Computed values

Calculations on HKO (space group P21/c) with DFT-HSE06 yield a calculated max. energy gap near E_F of 5.436 eV and a calculated E_gap (HOMO-LUMO) of 5.436 eV.
With HSE06+D3(BJ), we obtain for Hf2ZrTiSe8 (space group C2/m) a calculated max. energy gap near E_F of 0.766 eV and a calculated E_gap (HOMO-LUMO) of 0.766 eV.
Calculations on O8Pb2Ti3 (space group P-1) with DFT-HSE06 yield a calculated max. energy gap near E_F of 3.146 eV and a calculated E_gap (HOMO-LUMO) of 3.146 eV.
Calculations on substitutional vanadium on the Al site in CaTi2O4-type Al2MgO4 (sublattice concentration 1/12) with SCAN+rVV10 (remark: doubtful) yield a calculated max. energy gap near E_F of 1.851 eV.
Calculations on a neutral vacant Ag site (site 1 of 2) in Ag2GeIn2Se6 (space group Cc) (calculated in a cell of 44 atoms) with DFT-r2SCAN yield a calculated max. energy gap near E_F of 1.058 eV and a calculated E_gap (HOMO-LUMO) of 0.000 eV. In experiments on undoped Ag2GeIn2Se6 (Cc), the optical gap is 1.59 eV (single crystal, 200 K).
With DFT-HSE06, we obtain for substitutional Sn on the vanadium site in Mg3O8V2 (space group R-3m) (sublattice concentration 1/4) a calculated max. energy gap near E_F of 3.649 eV, a calculated E_gap (HOMO-LUMO) of 0.000 eV, a total spin magnetic moment of the cell of 1 μB and a largest local spin magnetic moment μ_spin of 0.289 μB. In the lab, undoped Mg3O8V2 (Cmce) shows an optical gap of 3.85 eV (fundamental absorption boundary, optical absorption).
With DFT-PBEsol, we obtain for a neutral Li-on-Tl antisite defect in Cl6LiNa2Tl (space group R3) (calculated in a cell of 40 atoms) a calculated max. energy gap near E_F of 3.171 eV and a calculated E_gap (HOMO-LUMO) of 1.258 eV.
With HSEsol, we obtain for substitutional Zr on the vanadium site in cubic HfO7V2 (space group Pa-3) (sublattice concentration 1/8) a calculated max. energy gap near E_F of 3.291 eV, a calculated E_gap (HOMO-LUMO) of 0.591 eV, a total spin magnetic moment of the cell of 1 μB and a largest local spin magnetic moment μ_spin of 0.295 μB.
Calculations on MgPbS3Sn (space group P3m1) with r2SCAN+rVV10 yield a calculated max. energy gap near E_F of 0.273 eV and a calculated E_gap (HOMO-LUMO) of 0.273 eV.
With DFT-HSE06, we obtain for I substituting for Se (site 1 of 3) in CdHg3Se4 (space group Pmn21) (1 in 16) a calculated max. energy gap near E_F of 0.263 eV and a calculated E_gap (HOMO-LUMO) of 0.000 eV.
Calculations on Ir substituting for Zn in ZnWO4 (space group P2/c) (1 in 4) with N12 yield a calculated max. energy gap near E_F of 1.292 eV and a calculated E_gap (HOMO-LUMO) of 0.000 eV.
With GW (G0W0@r2SCAN), we obtain for substitutional Ti on the Sn site in chalcopyrite P2SnZn (space group I-42d) (sublattice concentration 1/10) a calculated max. energy gap near E_F of 1.862 eV and a calculated E_gap (HOMO-LUMO) of 1.862 eV. Measurements on undoped P2SnZn (I-42d) find a band gap of 1.66 eV (298 K, direct).
Calculations on chalcopyrite As2SiZn with DFT-r2SCAN yield a calculated max. energy gap near E_F of 1.429 eV and a calculated E_gap (HOMO-LUMO) of 1.429 eV. Measurements on As2SiZn (I-42d) find a band gap of 1.7 eV (chalcopyrite, 300 K, direct).
With DFT-HSE06, we obtain for Cl4W (space group C2/m) (remark: doubtful) a calculated max. energy gap near E_F of 1.131 eV.
Calculations on a 2D sheet of Br6Cu2Mo with DFT-HSE06 yield a calculated max. energy gap near E_F of 0.713 eV, a calculated E_gap (HOMO-LUMO) of 0.615 eV and a largest local spin magnetic moment μ_spin of 1.689 μB.
Calculations on a neutral Ga-on-In antisite defect in Al3Ga2In2Sb7 (space group Imm2) (calculated in a cell of 28 atoms) with DFT-HSE06 yield a calculated max. energy gap near E_F of 1.046 eV and a calculated E_gap (HOMO-LUMO) of 1.046 eV.
Calculations on w-BN with LMBJ yield a calculated max. energy gap near E_F of 6.757 eV and a calculated E_gap (HOMO-LUMO) of 6.757 eV. Experimentally, BN (hexagonal, P63/mmc) has a band gap of 6.4 eV (approximate).
Calculations on B substituting for Al in AlSb (space group F-43m) (1 in 27) with TASK yield a calculated max. energy gap near E_F of 1.495 eV and a calculated E_gap (HOMO-LUMO) of 1.495 eV. In experiments on undoped AlSb (F-43m), the band gap is 1.58 eV (indirect).
Calculations on Se substituting for Ti in anatase TiO2 (space group I41/amd) (1 in 10) with rev-vdW-DF2+U yield a calculated max. energy gap near E_F of 2.205 eV and a calculated E_gap (HOMO-LUMO) of 2.205 eV. In the lab, undoped TiO2 (anatase, I41/amd) shows a band gap of 3.2 eV.
Calculations on Cd substituting for Ga (site 2 of 2) in In2Ga3P5 (space group C2) (11.1% Cd) with DFT-r2SCAN yield a calculated max. energy gap near E_F of 1.564 eV and a calculated E_gap (HOMO-LUMO) of 0.000 eV. When Ga0.6In0.4P (alloy, F-43m) is measured, the optical gap is 1.85 eV (continuous film 3-3.5 nm thick on GaP(111), ion-implanted and annealed, light absorption edge extrapolation).
Calculations on a sheet of Cu2SnBr6 with HISS yield a calculated max. energy gap near E_F of 3.040 eV and a calculated E_gap (HOMO-LUMO) of 1.998 eV.
Calculations on substitutional K on the La site in fergusonite LaNbO4 (space group C2/c) (sublattice concentration 1/4) with DFT-HSE06 yield a calculated max. energy gap near E_F of 2.476 eV, a calculated E_gap (HOMO-LUMO) of 0.000 eV, a total spin magnetic moment of the cell of 2 μB and a largest local spin magnetic moment μ_spin of 0.518 μB. As measured, undoped LaNbO4 (monoclinic fergusonite, C2/c) has a band gap of 4.35 eV (powder, UV-vis diffuse reflectance).
Calculations on substitutional Co on the Ge site in kesterite Cu2GeS4Zn (space group I-4) (sublattice concentration 1/5) with DFT-HSE06 yield a calculated max. energy gap near E_F of 1.569 eV, a calculated E_gap (HOMO-LUMO) of 0.000 eV, a total spin magnetic moment of the cell of 1 μB and a largest local spin magnetic moment μ_spin of 2.309 μB. When undoped Cu2GeS4Zn (I-4) is measured, the band gap is 2.25 eV (single crystal, spectroscopic ellipsometry at room temperature).
Calculations on a neutral Al-on-B antisite defect in AlBGa4P6 (space group P3m1) (calculated in a cell of 48 atoms) with DFT-PBEsol yield a calculated max. energy gap near E_F of 0.498 eV and a calculated E_gap (HOMO-LUMO) of 0.498 eV.
With RS-DDH, we obtain for substitutional Sb on the Te site (10-fold site) in La2STe2 (space group Cmc21) (sublattice concentration 1/12) a calculated max. energy gap near E_F of 0.970 eV, a calculated E_gap (HOMO-LUMO) of 0.970 eV, a total spin magnetic moment of the cell of 1 μB and a largest local spin magnetic moment μ_spin of 0.436 μB.
Calculations on substitutional Te on the Cl site in Cl2Cs2F4Hf (space group C2/m) (sublattice concentration 1/8) with HSE12 yield a calculated max. energy gap near E_F of 3.205 eV, a calculated E_gap (HOMO-LUMO) of 1.795 eV, a total spin magnetic moment of the cell of 1 μB and a largest local spin magnetic moment μ_spin of 0.598 μB.
With DFT (LDA), we obtain for a neutral vacant Zn site (site 5 of 5) in CdHgTe7Zn5 (space group R3m) (calculated in a cell of 42 atoms) a calculated max. energy gap near E_F of 0.364 eV and a calculated E_gap (HOMO-LUMO) of 0.000 eV.
With DFT-HSE06, we obtain for substitutional Be on the Mg site (4-fold site) in majindeite (Mg2Mo3O8) (sublattice concentration 1/4) (remark: doubtful: this method may have relaxed the cell to another structure than the given one) a calculated max. energy gap near E_F of 1.917 eV and a calculated E_gap (HOMO-LUMO) of 1.917 eV.
Calculations on As substituting for Te (site 2 of 2) in BaSrTe2 (space group R3m) (1 in 14) with DFT-HSE06 yield a calculated max. energy gap near E_F of 1.464 eV, a calculated E_gap (HOMO-LUMO) of 0.853 eV and a total spin magnetic moment of the cell of 1 μB.
Calculations on substitutional In on the Sn site in HfPtS8Sn2 (space group C2/m) (sublattice concentration 1/4) with r2SCAN+SOC yield a calculated max. energy gap near E_F of 0.945 eV and a calculated E_gap (HOMO-LUMO) of 0.000 eV.
Calculations on In substituting for Ge in Y2GeMoO8 (space group I-4) (1 in 4) with DFT-HSE06 yield a calculated max. energy gap near E_F of 3.186 eV, a calculated E_gap (HOMO-LUMO) of 0.000 eV, a total spin magnetic moment of the cell of 1 μB and a largest local spin magnetic moment μ_spin of 0.132 μB.
Calculations on substitutional As on the P site in F2KO2P (space group Pnma) (sublattice concentration 1/4) with DFT-HSE06 yield a calculated max. energy gap near E_F of 6.431 eV and a calculated E_gap (HOMO-LUMO) of 6.431 eV.